calcite-type AlBO3 (R-3c) | DFT-r2SCAN | volume per atom 7.9 Å^3/atom [experiment: volume = 7.91 Å³/atom (diffraction)]
LaRh2Ga3 (P6/mmm) | DFT-r2SCAN | volume per atom 17.8 Å^3/atom